Calculated properties

According to PBEsol, NiPt2CoFe4 (Cm) (biaxial ε∥ = -2.25%, (001) plane) has a cell parameter a of 7.914 Å, a lattice parameter b of 3.611 Å, a unit cell dimension c of 7.475 Å, a density ρ of 12.72 g/cc, an average nearest-neighbor distance of 2.483 Å and a minimum first-shell coordination distance d_min of Co of 2.433 Å.
According to PBEsol, Mo2W5Ta (Pm) (biaxial ε∥ = +2%, (010) plane) has a cell parameter a of 2.797 Å, a lattice parameter b of 4.390 Å, a unit cell dimension c of 10.57 Å, a density ρ of 16.59 g/cc, an average nearest-neighbor distance of 2.719 Å and a minimum first-shell coordination distance d_min of W of 2.712 Å.
At the PBE level, ZnHgS2 (R3m) (at 6 GPa) shows a cell parameter a of 3.898 Å, a unit cell dimension c of 19.59 Å, a density ρ of 6.378 g/cc, an average nearest-neighbor distance of 2.348 Å, a minimum first-shell coordination distance d_min of Zn of 2.283 Å and a longest center-to-vertex distance in the Zn coordination polyhedron of 2.349 Å.
At the PBE level, NiCoF4 (Cmmm) (biaxial ε∥ = +2.4%, (001) plane) shows a cell parameter a of 6.848 Å, a lattice parameter b of 6.853 Å, a unit cell dimension c of 3.086 Å, a density ρ of 4.440 g/cc, an average nearest-neighbor distance of 2.051 Å and a minimum first-shell coordination distance d_min of Ni of 2.044 Å.
At the PBE level, SnTiBa2O6 (Pmm2) (biaxial ε∥ = -1%, (001) plane) shows a cell parameter a of 4.060 Å, a lattice parameter b of 8.066 Å, a unit cell dimension c of 4.216 Å, a density ρ of 6.463 g/cc, an average nearest-neighbor distance of 2.141 Å and a minimum first-shell coordination distance d_min of Ba of 2.827 Å.
According to PBEsol, CoFeO2 (P3m1) has a cell parameter a of 3.056 Å, a unit cell dimension c of 13.87 Å, a density ρ of 6.517 g/cc, an average nearest-neighbor distance of 2.100 Å, a minimum first-shell coordination distance d_min of Co of 2.088 Å and a longest center-to-vertex distance in the Co coordination polyhedron of 2.120 Å.
According to PBE+D3(BJ), WSSe (P-3m1) (-1.2% uniaxial strain along [1-100]) has a cell parameter a of 3.187 Å, a unit cell dimension c of 12.48 Å, a density ρ of 8.858 g/cc, an average nearest-neighbor distance of 2.443 Å, a minimum first-shell coordination distance d_min of S of 2.404 Å and a longest center-to-vertex distance in the S coordination polyhedron of 2.413 Å.
At the r²SCAN level, Ca2PH (P-6m2) (at 6 GPa) shows a cell parameter a of 4.550 Å, a unit cell dimension c of 5.313 Å, a density ρ of 1.955 g/cc and an average nearest-neighbor distance of 2.627 Å.
At the PBE level, monoclinic gallium oxide (ε_[010] = -1%, uniaxial) shows a cell parameter a of 12.54 Å, a lattice parameter b of 3.057 Å, a unit cell dimension c of 5.881 Å, a density ρ of 5.683 g/cc, an average nearest-neighbor distance of 1.887 Å and a minimum first-shell coordination distance d_min of O of 1.857 Å. Experiment gives Ga2O3 (C2/m) a = 4.982, c = 13.433 Å (298 K, on the paper's own axes). Experiment gives unstrained Ga2O3 (β, C2/m) a density of 5.88 g/cm³ (X-ray density).
At the PBEsol level, CuGaO2 (Pna21) (-0.5% biaxial strain in the (100) plane) shows a cell parameter a of 5.371 Å, a lattice parameter b of 6.413 Å, a unit cell dimension c of 5.396 Å, a density ρ of 5.906 g/cc, an average nearest-neighbor distance of 1.875 Å and a minimum first-shell coordination distance d_min of O of 1.853 Å. When CuGaO2 (Pna21) is measured, a = 5.46, b = 6.61, c = 5.274 Å (293 K, synchrotron powder X-ray diffraction, on the paper's own axes). When unstrained CuGaO2 (R-3m) is measured, the density is 6.034 g/cm³ (X-ray).
At the PBE level, LiGe2C4 (Amm2) shows a cell parameter a of 3.573 Å, a lattice parameter b of 4.815 Å, a unit cell dimension c of 10.32 Å, a density ρ of 3.745 g/cc and an average nearest-neighbor distance of 1.718 Å.
At the PBEsol level, alpha-titanium (P6_3/mmc) shows a cell parameter a of 2.902 Å, a unit cell dimension c of 4.585 Å, a density ρ of 4.754 g/cc and an average nearest-neighbor distance of 2.840 Å. Experiment gives it a = 2.95, c = 4.68 Å (cph) and a density of 4.5 g/cm³ (α, hexagonal).
According to PBE, MoW6N7 (Cm) (ε_[010] = +1%, uniaxial) has a cell parameter a of 7.613 Å, a lattice parameter b of 2.896 Å, a unit cell dimension c of 13.17 Å, a density ρ of 14.83 g/cc, an average nearest-neighbor distance of 2.179 Å and a minimum first-shell coordination distance d_min of N of 2.146 Å.
At the PBEsol level, Hf2Ti2VN5 (I4/mmm) (-1% biaxial strain in the (001) plane) shows a cell parameter a of 3.033 Å, a unit cell dimension c of 21.64 Å, a density ρ of 9.571 g/cc, an average nearest-neighbor distance of 2.072 Å, a minimum first-shell coordination distance d_min of Ti of 1.990 Å and a longest center-to-vertex distance in the Ti coordination polyhedron of 2.280 Å.
At the PBEsol level, Ru2SrBaO6 (Amm2) shows a cell parameter a of 7.461 Å, a lattice parameter b of 3.247 Å, a unit cell dimension c of 10.32 Å, a density ρ of 6.946 g/cc, an average nearest-neighbor distance of 2.109 Å and a minimum first-shell coordination distance d_min of Ru of 1.933 Å.
At the r²SCAN level, AlGa5N6 (R3) (ε_[0001] = +0.5%, uniaxial) shows a cell parameter a of 5.492 Å, a unit cell dimension c of 15.56 Å, a density ρ of 5.633 g/cc, an average nearest-neighbor distance of 1.924 Å, a minimum first-shell coordination distance d_min of Ga of 1.942 Å and a longest center-to-vertex distance in the Ga coordination polyhedron of 1.964 Å.